DFT results

Crystal & Space group & measured & Functional & Atomic volume [Å³ per atom] \\
\hline
triclinic Ba18Sr35MgO54 & P1 & - & r²SCAN & 18.4 \\
Ba2PtSb2 & C2/m & - & GGA-PBEsol & 32.5 \\
Hf2ZrN2 & R-3m & - & DFT-LDA & 13.5 \\
UWO5 & P2221 & - & r²SCAN & 14.2 \\
CaNi2Zn3 & P6/mmm & - & r²SCAN & 15.4 \\
monoclinic LaSeS & P21/c & - & r2SCAN+rVV10 & 24.3 \\
Nb4N5 & I4/m & volume 11.28 Å³/atom (diffraction) & r²SCAN & 11.2 \\
cubic Ca2GeO4 & Fd-3m & Ca2GeO4 (Pnma): volume 14.46 Å³/atom (295 K, diffraction) & r²SCAN & 12.9 \\
rhombohedral TaV2C2 & R-3m & - & DFT-LDA & 10.7 \\
rhombohedral Sn2Te3 & R-3m & - & r2SCANh & 32.6 \\
orthorhombic TiSn2O6 & Cmmm & - & r²SCAN & 11.6 \\
NiAs-type MgPo & - & - & r2SCAN+rVV10 & 28.4 \\
tetragonal BiOS & I4/mmm & - & r2SCAN+D4 & 18.7 \\
tetragonal ordered Cd0.2Zn0.8Se & I-4 & - & r2SCAN+rVV10 & 23.5 \\
InAlN2 & Pmc21 & - & r²SCAN & 12.8 \\
orthorhombic ordered Hf0.5Zr0.5O2 & Cmmm & - & HSEsol & 12.4 \\
cubic Ni6CuAl & Fm-3m & - & r²SCAN & 10.8 \\
tetragonal Cu2MgSnTe4 & I-42m & - & r²SCAN & 29.9 \\
rhombohedral Sb2TeS2 & R3m & - & r2SCAN+rVV10 & 26.9 \\
orthorhombic ScHfSi2 & Amm2 & - & r²SCAN & 17.4 \\
rhombohedral Ba4O3 & R-3m & - & r²SCAN & 26.2 \\
orthorhombic Ho3GaS6 & Cmc21 & - & r²SCAN & 22.5 \\
monoclinic Ra2Ru3O8 & C2/m & - & r²SCAN & 15.5 \\
orthorhombic Y3Mg2Os & Cmmm & - & r²SCAN & 24.9 \\
trigonal Bi15Mg32PO72 & P3 & - & r²SCAN & 11.3 \\
monoclinic BiMgCrO5 & P21/c & - & r2SCAN+rVV10 & 13.5 \\
cubic Sc6Mg2N & Fm-3m & - & r²SCAN & 21.2 \\
Mg7OsBe8Si16P32 & P1 & - & r2SCANh & 18.5 \\
tetragonal ordered Ag2ZnGe0.125Si0.875Se4 & I-4 & - & r2SCANh & 24.2 \\
LaPd2P2 & I4/mmm & - & r²SCAN & 17.6 \\
trigonal CaAs2O6 & P-31m & - & optB86b-vdW & 11.6 \\
Ag40GeSi7O32 & Cm & - & r2SCANh & 14.2 \\